Relaxed structures from a DFT study of Ti on La's site in LaAlO3 (R-3c)

They can include metastable forms and reference structures, such as a clean host or a free molecule. Learned potentials proposed many of the starting structures, and made any amorphous part.

A periodic cell (Al16La15O48Ti, charge +1), relaxed in r2SCAN with forces of up to 0.20 eV/Å left:
80
Lattice="-5.3688 3.0997 8.7405 -5.3688 -3.0997 -8.7405 0 -6.1993 8.7405" pbc="T T T"
Ti -5.079 -3.901 -5.664
Al -8.017 -1.555 -4.372
O -5.241 -4.367 -3.739
O -6.736 -2.181 -3.18
O -3.986 -2.091 -3.07
Al -5.372 -3.04 -2.249
O -6.711 -4.048 -1.307
O -4.07 -3.966 -1.172
La -8.036 -1.545 -1.133
La -2.727 -1.517 -1.118
La -5.354 -6.218 -1.018
O -5.465 -1.659 -0.902
Al -8.028 -4.668 -0.023
Al -10.707 0.01 0.047
O -5.197 -7.65 0.996
O -6.644 -5.407 1.023
O -7.858 -3.036 0.964
O -2.548 -2.988 0.956
O -9.305 -0.77 1.049
O -3.83 -0.666 1.036
La -5.333 -3.143 1.068
O -3.981 -5.276 1.195
O -6.612 -0.625 1.31
O -1.002 -0.69 1.563
Al -7.973 -1.575 2.105
Al -5.366 -6.225 2.211
Al -2.65 -1.539 2.226
O -9.565 -2.446 2.988
O -4.091 -2.404 3.108
O -6.804 -6.964 3.171
La -8.026 -4.691 3.275
La -2.718 -4.68 3.284
O -5.518 -4.645 3.321
O -1.366 -2.382 3.338
La -5.294 0.016 3.311
O -4.024 -6.816 3.354
O -6.849 -2.294 3.38
O -8.579 -0.115 3.356
O -2.818 -0.081 3.427
Al -2.767 -7.735 4.374
Al -0.052 -3.208 4.397
Al -5.366 -3.092 4.367
La -5.409 -6.213 5.403
O -8.021 -6.085 5.357
O -2.458 -6.122 5.398
O -3.931 -3.845 5.376
O -9.328 -3.718 5.4
O -5.228 -1.503 5.377
O -6.724 0.704 5.362
La -8.024 -1.54 5.498
La -2.68 -1.534 5.464
O -6.641 -3.787 5.606
O -4.025 0.895 5.598
O -1.246 -3.728 5.689
Al -5.378 -0.018 6.539
Al -2.684 -4.654 6.577
Al -8.057 -4.645 6.561
O -4.127 -5.535 7.448
O -9.491 -5.516 7.498
O -6.729 -0.915 7.526
La -5.35 -3.16 7.634
O -6.795 -5.506 7.705
O -4.051 -0.793 7.68
O -1.453 -5.497 7.838
O -8.151 -3.191 7.756
O -2.832 -3.19 7.76
O -5.547 1.481 7.761
Al -5.346 -6.194 8.745
Al -8.053 -1.564 8.716
O -5.225 -4.572 9.709
La -5.404 -0.136 9.686
La -8.069 -4.641 9.832
O -6.672 -2.302 9.816
La -2.639 -4.617 9.897
O -3.967 -2.205 9.987
Al -5.376 -3.137 10.926
O -6.791 -4.095 11.858
O -4.092 -3.938 12.051
O -5.513 -1.684 12.162
La -5.362 -3.165 14.208

A periodic cell (Al16La15O48Ti, charge -1, atomic moments summing to 1.7 μB), relaxed in r2SCAN with forces of up to 0.11 eV/Å left:
80
Lattice="-5.3688 3.0997 8.7405 -5.3688 -3.0997 -8.7405 0 -6.1993 8.7405" pbc="T T T"
Ti -5.859 -3.046 -6.001
Al -5.351 -6.147 -4.374
Al -8.023 -1.57 -4.362
Al -2.706 -1.581 -4.369
O -4.107 -2.257 -3.323
O -5.35 -4.732 -3.145
O -6.867 -2.411 -3.107
Al -5.356 -3.11 -2.214
La -5.349 -6.198 -1.097
O -3.883 -3.776 -1.146
La -8.033 -1.576 -1.093
La -2.698 -1.555 -1.104
O -5.364 -1.545 -1.093
O -6.575 -3.936 -0.94
Al -5.373 -0.009 0.005
O -4.173 -5.352 0.997
O -6.884 -0.71 0.959
O -1.499 -0.682 0.971
O -5.394 -7.757 1.084
O -8.128 -3.083 1.085
La -5.384 -3.119 1.089
O -2.644 -3.127 1.139
O -6.856 -5.487 1.245
O -4.185 -0.905 1.217
O -9.608 -0.807 1.332
Al -5.357 -6.233 2.208
Al -2.706 -1.58 2.194
Al -8.09 -1.531 2.226
O -6.537 -2.289 3.121
O -3.835 -6.864 3.165
O -1.126 -2.106 3.172
O -5.367 -4.699 3.323
La -2.675 -4.685 3.288
La -8.043 -4.633 3.306
O -7.892 -0.013 3.311
La -5.374 -0.012 3.291
O -2.687 -0.003 3.266
O -6.525 -7.17 3.376
O -9.18 -2.465 3.445
O -3.855 -2.432 3.42
Al -5.368 -3.114 4.384
O -1.496 -3.796 5.31
La -5.349 -6.28 5.446
O -6.862 -3.772 5.358
O -5.387 -1.541 5.443
La -2.626 -1.54 5.447
O -4.151 0.853 5.353
O -8.002 -6.208 5.455
O -2.7 -6.199 5.468
La -8.097 -1.511 5.454
O -9.549 -4.02 5.575
O -4.179 -3.956 5.609
O -6.821 0.733 5.618
Al -8.04 -4.656 6.56
Al -2.682 -4.653 6.553
Al -5.356 -0.013 6.563
O -1.172 -5.37 7.496
O -6.551 -5.332 7.536
O -3.876 -0.735 7.509
O -8.069 -3.102 7.646
La -5.386 -3.1 7.633
O -2.629 -3.115 7.657
O -5.315 1.522 7.694
O -9.226 -5.53 7.785
O -3.867 -5.509 7.789
O -6.562 -0.857 7.78
Al -10.719 -6.206 8.717
Al -2.691 -1.556 8.745
Al -8.045 -1.567 8.755
O -4.173 -2.276 9.698
La -2.713 -4.621 9.835
La -8.088 -4.694 9.888
O -5.371 -4.683 9.869
O -6.856 -2.452 9.938
La -5.363 0.005 9.862
Al -5.369 -3.101 10.926
O -3.872 -3.769 11.923
O -5.382 -1.505 11.975
O -6.552 -3.93 12.157
La -5.36 -3.113 14.184

A periodic cell (Al16La15O48Ti, atomic moments summing to 0.9 μB), relaxed in r2SCAN with forces of up to 0.20 eV/Å left:
80
Lattice="-5.3688 3.0997 8.7405 -5.3688 -3.0997 -8.7405 0 -6.1993 8.7405" pbc="T T T"
Al -5.371 -3.092 -8.707
Ti -5.172 -3.855 -5.755
Al -8.02 -1.559 -4.373
Al -2.758 -1.57 -4.386
O -5.247 -4.432 -3.637
O -6.748 -2.209 -3.178
O -3.986 -2.1 -3.075
Al -5.369 -3.076 -2.264
O -6.712 -4.055 -1.276
O -4.057 -3.958 -1.156
La -8.031 -1.557 -1.115
La -2.715 -1.529 -1.118
La -5.356 -6.21 -1.04
O -5.476 -1.666 -0.917
Al -8.036 -4.664 -0.013
O -2.553 -2.992 0.944
O -5.196 -7.646 0.985
O -6.658 -5.414 1.036
O -7.859 -3.025 0.976
La -5.339 -3.133 1.077
O -9.4 -0.805 1.116
O -3.922 -0.701 1.061
O -3.993 -5.259 1.2
O -6.671 -0.608 1.264
O -1.18 -0.605 1.408
Al -5.365 -6.225 2.208
Al -7.996 -1.567 2.162
Al -2.662 -1.531 2.194
O -9.448 -2.478 3.105
O -4.031 -2.449 3.131
O -6.785 -6.996 3.173
O -4.006 -6.824 3.334
La -8.03 -4.678 3.277
O -5.522 -4.665 3.336
La -2.699 -4.68 3.288
O -6.752 -2.281 3.342
O -1.298 -2.322 3.267
La -5.319 0.01 3.303
O -8.455 -0.1 3.356
O -2.83 -0.087 3.427
Al -5.356 -3.094 4.371
La -5.392 -6.234 5.405
O -7.995 -6.091 5.352
O -2.465 -6.129 5.38
O -3.967 -3.876 5.399
O -5.194 -1.496 5.374
O -6.714 0.709 5.38
O -9.366 -3.788 5.471
La -8.069 -1.53 5.451
La -2.661 -1.529 5.457
O -6.673 -3.754 5.592
O -1.292 -3.7 5.631
O -4.029 0.914 5.599
Al -5.377 -0.019 6.547
Al -8.054 -4.651 6.569
Al -2.686 -4.654 6.564
O -9.445 -5.574 7.538
O -4.09 -5.566 7.469
O -6.724 -0.936 7.518
La -5.363 -3.141 7.636
O -6.759 -5.494 7.67
O -4.043 -0.774 7.687
O -1.409 -5.451 7.755
O -8.159 -3.209 7.782
O -2.843 -3.188 7.758
O -5.552 1.478 7.753
Al -5.357 -6.195 8.739
Al -8.046 -1.564 8.72
O -5.225 -4.564 9.705
O -6.677 -2.292 9.835
La -5.384 -0.08 9.755
La -8.078 -4.654 9.854
La -2.634 -4.635 9.891
O -3.979 -2.185 9.988
Al -5.37 -3.124 10.928
O -6.76 -4.08 11.869
O -4.076 -3.925 12.044
O -5.507 -1.666 12.17
Al -5.376 -0.053 13.14
La -5.363 -3.151 14.209

A periodic cell (Al16La15O48Ti, charge -3), relaxed in r2SCAN with forces of up to 0.17 eV/Å left:
80
Lattice="-5.3688 3.0997 8.7405 -5.3688 -3.0997 -8.7405 0 -6.1993 8.7405" pbc="T T T"
Ti -5.959 -2.965 -6.056
Al -5.353 -6.131 -4.376
Al -8.039 -1.565 -4.351
Al -2.71 -1.587 -4.371
O -4.086 -2.247 -3.291
O -5.336 -4.726 -3.15
O -6.854 -2.396 -3.118
Al -5.349 -3.112 -2.217
La -5.355 -6.196 -1.099
O -3.888 -3.798 -1.146
La -8.028 -1.584 -1.083
O -5.368 -1.56 -1.079
La -2.686 -1.565 -1.106
O -6.583 -3.938 -0.959
Al -10.708 -0.014 -0.036
Al -5.367 -0.009 0.005
O -4.158 -5.359 1.007
O -6.88 -0.704 0.968
O -1.494 -0.73 0.956
O -5.372 -7.758 1.078
O -8.097 -3.084 1.099
La -5.388 -3.121 1.091
O -2.664 -3.13 1.133
O -6.83 -5.477 1.22
O -4.187 -0.902 1.221
O -9.606 -0.816 1.297
Al -5.353 -6.22 2.203
Al -2.714 -1.595 2.194
Al -8.099 -1.522 2.229
O -6.543 -2.271 3.148
O -3.866 -6.868 3.188
O -1.157 -2.12 3.18
O -5.375 -4.686 3.308
La -2.67 -4.681 3.293
La -8.05 -4.64 3.293
O -7.91 -0.011 3.309
La -5.368 -0.008 3.294
O -2.702 -0.007 3.271
O -6.555 -7.149 3.364
O -9.181 -2.471 3.44
O -3.866 -2.434 3.418
Al -5.365 -3.114 4.388
O -1.487 -3.789 5.325
La -5.335 -6.273 5.445
O -6.855 -3.782 5.357
La -2.625 -1.538 5.449
O -4.141 0.851 5.373
O -8.007 -6.208 5.456
O -2.672 -6.203 5.468
O -5.368 -1.551 5.46
La -8.088 -1.518 5.46
O -9.537 -4.002 5.579
O -4.173 -3.975 5.595
O -6.805 0.716 5.592
Al -8.035 -4.658 6.559
Al -2.68 -4.654 6.557
Al -5.352 -0.016 6.567
O -6.549 -5.351 7.525
O -1.171 -5.365 7.505
O -3.883 -0.724 7.535
La -5.366 -3.107 7.645
O -2.651 -3.109 7.649
O -8.054 -3.112 7.655
O -5.321 1.535 7.665
O -9.224 -5.533 7.772
O -3.873 -5.528 7.767
O -6.567 -0.853 7.776
Al -2.688 -1.559 8.748
Al -8.042 -1.569 8.755
O -4.161 -2.257 9.727
La -8.083 -4.689 9.888
O -5.378 -4.674 9.855
La -2.664 -4.666 9.868
O -6.845 -2.434 9.94
La -5.368 0.022 9.866
Al -5.368 -3.101 10.927
O -3.907 -3.775 11.954
O -5.388 -1.507 11.994
O -6.575 -3.933 12.138
La -5.366 -3.102 14.17

A periodic cell (Al16La15O48Ti, charge -3, atomic moments summing to 1.8 μB), relaxed in r2SCAN with forces of up to 0.15 eV/Å left:
80
Lattice="-5.3688 3.0997 8.7405 -5.3688 -3.0997 -8.7405 0 -6.1993 8.7405" pbc="T T T"
Al -5.376 -3.094 -8.711
Ti -5.11 -3.697 -5.522
Al -8.021 -1.561 -4.386
O -5.293 -4.564 -3.404
O -6.768 -2.264 -3.184
O -4.01 -2.145 -3.14
Al -5.377 -3.085 -2.228
O -6.705 -4.028 -1.19
La -5.368 -6.182 -1.085
O -4.026 -3.895 -1.129
La -8.061 -1.546 -1.103
La -2.689 -1.539 -1.091
O -5.481 -1.638 -0.968
O -5.268 -7.631 0.94
O -7.924 -3.015 0.978
O -2.593 -3.019 0.974
O -6.715 -5.404 1.106
La -5.352 -3.106 1.082
O -9.402 -0.787 1.1
O -4.037 -0.756 1.104
O -4.042 -5.267 1.174
O -1.363 -0.653 1.151
O -6.719 -0.607 1.174
Al -5.371 -6.233 2.205
Al -8.021 -1.548 2.165
Al -2.668 -1.527 2.187
O -6.733 -7.043 3.202
O -9.361 -2.495 3.204
O -4.013 -2.465 3.179
O -3.973 -6.872 3.271
La -8.037 -4.667 3.273
La -2.693 -4.646 3.272
O -6.687 -2.306 3.25
O -1.335 -2.345 3.257
O -8.189 -0.057 3.347
La -5.364 0.014 3.28
O -5.484 -4.698 3.375
O -2.858 -0.066 3.376
Al -2.722 -7.751 4.354
Al -5.366 -3.088 4.373
Al -0.016 -3.131 4.395
O -5.249 -1.468 5.35
La -5.373 -6.243 5.417
O -7.971 -6.105 5.358
O -2.542 -6.113 5.353
La -8.101 -1.52 5.428
La -2.638 -1.508 5.423
O -9.423 -3.857 5.506
O -4.035 -3.863 5.476
O -6.735 -3.712 5.545
O -6.726 0.773 5.46
O -4.046 0.924 5.546
O -1.36 -3.719 5.57
Al -5.371 -0.009 6.548
Al -8.055 -4.641 6.565
Al -2.693 -4.648 6.56
O -4.027 -5.586 7.529
O -6.71 -0.921 7.546
O -9.391 -5.571 7.568
O -6.7 -5.442 7.613
O -1.335 -5.432 7.633
La -5.367 -3.102 7.639
O -4.019 -0.786 7.63
O -5.486 1.48 7.733
O -8.159 -3.186 7.773
O -2.806 -3.194 7.78
Al -5.366 -6.189 8.727
Al -8.053 -1.553 8.733
Al -2.688 -1.552 8.738
O -5.241 -4.558 9.704
La -5.375 0.027 9.835
La -8.114 -4.667 9.873
La -2.633 -4.675 9.878
O -6.721 -2.303 9.857
O -4.033 -2.155 9.941
Al -5.369 -3.098 10.917
O -6.701 -4.032 11.912
O -4.027 -3.881 12
O -5.487 -1.641 12.152
La -5.369 -3.123 14.215

A periodic cell (Al16La15O48Ti, charge +1), relaxed in r2SCAN with forces of up to 0.17 eV/Å left:
80
Lattice="-5.3688 3.0997 8.7405 -5.3688 -3.0997 -8.7405 0 -6.1993 8.7405" pbc="T T T"
Ti -5.367 -3.091 -4.846
O -5.086 -4.512 -3.375
O -6.757 -2.615 -3.361
O -4.278 -2.123 -3.369
Al -5.374 -3.09 -2.085
La -5.355 -6.229 -1.091
O -6.593 -4.078 -1.088
O -3.912 -3.656 -1.089
La -8.103 -1.535 -1.096
O -5.611 -1.55 -1.078
La -2.66 -1.502 -1.095
Al -2.679 -4.628 0.003
O -5.16 -7.684 0.926
O -9.456 -0.971 0.929
O -1.496 -0.605 0.935
O -4.14 -5.219 1.059
O -7.838 -3.09 1.052
La -5.376 -3.097 1.127
O -4.14 -0.951 1.06
O -6.841 -5.634 1.192
O -2.439 -3.085 1.184
O -6.837 -0.55 1.196
Al -5.326 -6.271 2.163
Al -8.152 -1.545 2.163
Al -2.641 -1.46 2.166
O -3.848 -6.729 3.199
La -2.71 -4.653 3.24
La -8.058 -4.617 3.239
O -9.289 -2.596 3.198
La -5.351 0.002 3.246
O -2.984 0.04 3.211
O -6.337 -7.546 3.32
O -5.567 -4.694 3.305
O -3.897 -2.462 3.296
O -6.665 -2.128 3.301
O -1.034 -1.701 3.321
O -8.758 -0.034 3.321
Al -2.742 -7.724 4.325
Al -10.704 -3.053 4.322
Al -2.674 1.504 4.325
Al -5.373 -3.092 4.374
O -7.809 -6.226 5.373
O -2.539 -6.197 5.432
O -9.485 -3.986 5.438
O -1.434 -3.623 5.381
O -6.881 0.585 5.379
O -4.095 0.923 5.441
La -5.374 -6.122 5.473
O -4.108 -3.986 5.468
O -6.781 -3.737 5.471
La -8.002 -1.58 5.475
La -2.749 -1.575 5.47
O -5.228 -1.543 5.462
Al -8.051 -4.651 6.527
Al -2.687 -4.63 6.527
Al -5.387 0.006 6.527
O -9.321 -5.589 7.537
O -1.243 -5.261 7.543
O -5.565 1.564 7.55
O -3.955 -5.571 7.624
O -6.655 -5.295 7.646
O -8.23 -3.088 7.629
O -6.638 -0.894 7.643
O -3.94 -0.626 7.624
La -5.373 -3.094 7.68
O -2.834 -3.104 7.651
Al -5.392 -6.189 8.744
Al -2.682 -1.56 8.743
La -2.666 -4.671 9.803
La -8.097 -4.649 9.796
O -5.169 -4.634 9.803
O -6.817 -2.492 9.811
O -4.136 -2.137 9.81
La -5.36 0.042 9.8
Al -5.375 -3.092 10.888
O -6.629 -4.099 11.977
O -3.881 -3.682 11.977
O -5.614 -1.513 11.987
La -5.376 -3.099 14.171
Al -5.374 -3.091 17.453

A periodic cell (Al16La15O48Ti, atomic moments summing to 0.9 μB), relaxed in r2SCAN with forces of up to 0.15 eV/Å left:
80
Lattice="-5.3688 3.0997 8.7405 -5.3688 -3.0997 -8.7405 0 -6.1993 8.7405" pbc="T T T"
Al -5.367 -3.113 -8.717
Ti -5.16 -2.453 -5.021
O -6.592 -2.442 -3.488
O -5.165 -4.626 -3.339
O -4.057 -2.192 -3.254
Al -5.374 -3.121 -2.186
O -6.744 -3.985 -1.239
La -5.37 -6.215 -1.112
La -8.076 -1.558 -1.092
O -5.585 -1.561 -1.099
La -2.662 -1.544 -1.074
O -4.049 -3.773 -1.041
O -9.361 -0.94 0.895
O -6.715 -5.558 1
O -2.525 -3.103 1.048
O -4.039 -0.88 0.993
O -5.15 -7.754 1.075
O -7.805 -3.095 1.068
La -5.359 -3.092 1.081
O -1.379 -0.714 1.079
O -4.018 -5.318 1.187
O -6.724 -0.614 1.222
Al -5.373 -6.19 2.144
Al -8.132 -1.533 2.182
Al -2.648 -1.546 2.17
O -9.392 -2.557 3.127
O -4.077 -2.439 3.146
O -6.604 -7.222 3.184
La -8.082 -4.629 3.243
La -2.659 -4.618 3.248
O -5.6 -4.661 3.271
O -1.418 -2.352 3.329
O -8.516 0.019 3.282
La -5.331 -0.021 3.25
O -2.906 -0.034 3.26
O -4.074 -6.907 3.381
O -6.759 -2.161 3.385
Al -10.734 -3.069 4.326
Al -2.661 1.522 4.334
Al -5.373 -3.084 4.359
O -3.991 -3.986 5.34
O -6.7 0.626 5.312
O -7.833 -6.201 5.418
O -2.448 -6.204 5.43
O -9.369 -3.963 5.367
La -8.083 -1.559 5.437
La -2.635 -1.562 5.392
La -5.377 -6.101 5.508
O -5.131 -1.554 5.451
O -3.956 0.865 5.54
O -6.676 -3.76 5.557
O -1.298 -3.76 5.564
Al -8.048 -4.641 6.542
Al -2.665 -4.645 6.539
Al -5.358 -0.012 6.528
O -9.407 -5.528 7.527
O -4.023 -5.549 7.529
O -6.734 -0.882 7.525
O -8.252 -3.106 7.647
O -2.887 -3.103 7.637
O -5.57 1.557 7.575
O -6.714 -5.325 7.712
O -1.339 -5.308 7.72
La -5.358 -3.055 7.663
O -4.052 -0.659 7.743
Al -5.373 -6.19 8.735
Al -8.057 -1.552 8.72
Al -2.691 -1.55 8.723
O -6.705 -2.421 9.74
La -8.075 -4.667 9.803
La -2.641 -4.701 9.826
O -5.143 -4.631 9.788
La -5.385 0.053 9.844
O -4.021 -2.185 9.916
Al -5.356 -3.112 10.899
O -6.729 -4.044 11.874
O -3.983 -3.791 12.06
O -5.56 -1.618 12.05
Al -7.987 -4.636 13.102
La -5.324 -3.088 14.192

A periodic cell (Al16La15O48Ti, atomic moments summing to 0.9 μB), relaxed in r2SCAN with forces of up to 0.16 eV/Å left:
80
Lattice="-5.3688 3.0997 8.7405 -5.3688 -3.0997 -8.7405 0 -6.1993 8.7405" pbc="T T T"
Ti -5.129 -2.712 -5.986
Al -7.98 -1.614 -4.355
Al -2.701 -1.561 -4.361
O -5.202 -4.662 -3.253
O -6.758 -2.378 -3.168
O -4.001 -2.164 -3.114
Al -5.349 -3.111 -2.198
La -5.33 -6.194 -1.095
O -6.663 -4.035 -1.116
La -8.006 -1.571 -1.091
La -2.705 -1.559 -1.102
O -3.993 -3.818 -1.03
O -5.49 -1.602 -0.967
Al -8.024 -4.657 0.027
Al -10.687 -0.027 -0.028
Al -5.323 0.003 0.013
O -2.438 -2.994 1.019
O -9.347 -0.873 0.995
O -3.895 -0.763 1.05
O -5.016 -7.746 1.102
O -6.693 -5.58 1.079
O -7.807 -3.08 1.097
La -5.332 -3.081 1.09
O -3.999 -5.238 1.225
O -6.651 -0.623 1.269
O -1.132 -0.537 1.464
Al -5.321 -6.157 2.209
Al -8.071 -1.546 2.205
Al -2.613 -1.539 2.26
O -4.079 -2.479 3.124
O -6.536 -7.369 3.17
O -9.397 -2.517 3.165
O -8.533 0.033 3.24
O -5.613 -4.692 3.345
La -8.073 -4.615 3.296
La -2.638 -4.632 3.31
La -5.297 -0.032 3.326
O -4.01 -6.863 3.365
O -1.416 -2.415 3.396
O -6.757 -2.167 3.427
O -2.899 -0.111 3.439
Al -10.719 -3.079 4.383
Al -5.35 -3.096 4.392
O -7.818 -6.151 5.345
O -6.731 0.605 5.349
O -3.96 -3.97 5.37
O -9.333 -3.926 5.411
O -5.086 -1.531 5.446
La -5.352 -6.236 5.462
O -2.435 -6.201 5.452
La -8.103 -1.551 5.471
La -2.581 -1.56 5.473
O -1.259 -3.809 5.636
O -6.655 -3.728 5.609
O -4.051 0.963 5.582
Al -8.018 -4.658 6.547
Al -2.652 -4.665 6.575
Al -5.354 -0.015 6.565
O -9.401 -5.582 7.5
O -4.031 -5.55 7.526
O -6.684 -0.943 7.543
La -5.327 -3.077 7.627
O -6.716 -5.41 7.707
O -8.209 -3.155 7.731
O -2.85 -3.129 7.697
O -3.99 -0.666 7.732
O -5.608 1.506 7.717
O -1.352 -5.369 7.824
Al -8.017 -1.533 8.752
La -7.905 -4.628 9.792
O -5.183 -4.588 9.755
O -6.689 -2.37 9.818
La -2.675 -4.658 9.859
O -4.005 -2.174 9.936
La -5.343 0.022 9.87
Al -5.326 -3.105 10.93
O -6.681 -4.067 11.921
O -3.927 -3.839 12.02
O -5.494 -1.644 12.11
La -5.327 -3.102 14.18

A periodic cell (Al16La15O48Ti, charge -1, atomic moments summing to 1.7 μB), relaxed in r2SCAN with forces of up to 0.12 eV/Å left:
80
Lattice="-5.3688 3.0997 8.7405 -5.3688 -3.0997 -8.7405 0 -6.1993 8.7405" pbc="T T T"
Ti -5.154 -2.514 -5.121
O -6.632 -2.48 -3.448
O -5.167 -4.733 -3.212
O -4.013 -2.256 -3.211
Al -5.37 -3.138 -2.194
O -6.752 -3.979 -1.203
La -5.374 -6.234 -1.104
La -8.064 -1.586 -1.092
O -5.579 -1.563 -1.112
La -2.675 -1.566 -1.076
O -4.054 -3.774 -0.988
Al -5.366 -0.015 0.001
O -9.346 -0.958 0.906
O -6.691 -5.572 0.979
O -4.017 -0.92 0.978
O -5.167 -7.788 1.113
O -7.822 -3.13 1.108
La -5.36 -3.106 1.091
O -2.504 -3.146 1.097
O -1.362 -0.757 1.093
O -4.004 -5.356 1.177
O -6.697 -0.672 1.209
Al -5.367 -6.209 2.165
Al -8.108 -1.552 2.195
Al -2.643 -1.561 2.19
O -6.687 -7.119 3.191
O -5.58 -4.647 3.246
O -9.387 -2.535 3.172
O -4.064 -2.438 3.169
O -8.392 0.002 3.25
O -2.925 -0.021 3.243
La -8.065 -4.665 3.267
La -2.666 -4.649 3.27
La -5.354 -0.041 3.263
O -4.042 -6.86 3.388
O -1.404 -2.331 3.373
O -6.748 -2.193 3.405
Al -5.365 -3.112 4.37
Al -8.014 1.529 4.366
Al -2.656 1.501 4.353
O -3.988 -4.026 5.332
O -6.683 0.605 5.319
O -9.359 -4.025 5.352
La -8.086 -1.573 5.437
La -2.619 -1.568 5.402
O -2.451 -6.25 5.474
O -7.845 -6.245 5.48
La -5.368 -6.196 5.481
O -5.133 -1.595 5.487
O -6.671 -3.807 5.558
O -1.301 -3.824 5.563
O -3.968 0.823 5.552
Al -5.359 -0.035 6.547
Al -8.045 -4.669 6.557
Al -2.674 -4.675 6.55
O -4.043 -5.551 7.538
O -6.747 -0.886 7.533
O -9.417 -5.529 7.555
O -8.254 -3.108 7.624
O -2.884 -3.11 7.623
O -5.564 1.547 7.581
La -5.359 -3.094 7.658
O -6.724 -5.326 7.755
O -1.356 -5.326 7.754
O -4.065 -0.677 7.779
Al -8.05 -1.575 8.731
Al -2.69 -1.572 8.738
Al -5.366 3.067 8.776
O -6.691 -2.471 9.722
La -8.074 -4.695 9.825
O -5.135 -4.675 9.832
La -2.627 -4.722 9.853
O -3.999 -2.241 9.932
La -5.37 0.032 9.872
Al -5.355 -3.13 10.915
O -6.729 -4.03 11.896
O -5.566 -1.601 12.02
O -4.021 -3.793 12.118
Al -5.365 0.001 13.094
La -5.335 -3.112 14.204
